Q: What does rVV10 give for monoclinic WF3 (C2/m)?
A: The theoretical smallest direct gap is 0.519 eV.

Q: What does PBEsol give for orthorhombic Rb2Se (Fdd2)?
A: The theoretical smallest direct gap is 1.919 eV.

Q: What does LDA give for trigonal GaRbSbH (P3m1)?
A: The theoretical smallest direct gap is 0.491 eV.

Q: What does HSE06 give for SrCaMgS3 (C2/c)?
A: The theoretical smallest direct gap is 4.122 eV.

Task: estimate the HSE06 result for tetragonal Tl3CuP2Te2 (P-4m2) (remark: doubtful: the run may have ended in a false, metastable or unconverged electronic or spin state).
Answer: theoretical smallest direct gap 0.180 eV

Task: estimate the HSE06 result for orthorhombic InS (Pnnm) (-0.8% biaxial strain in the (001) plane) (remark: doubtful: the result may owe much to the strain of another method's geometry).
Answer: theoretical smallest direct gap 2.542 eV
In experiments on unstrained InS (orthorhombic, Pnnm), the smallest direct gap is 2.58 eV (single crystal, 10 K, optical absorption).

Q: What does PBEsol give for Ca2In4SO7 (R3m)?
A: The theoretical smallest direct gap is 1.444 eV.

Q: What does RS-DDH+SOC give for rhombohedral BiAlZn2O6 (R3)?
A: The theoretical smallest direct gap is 2.980 eV.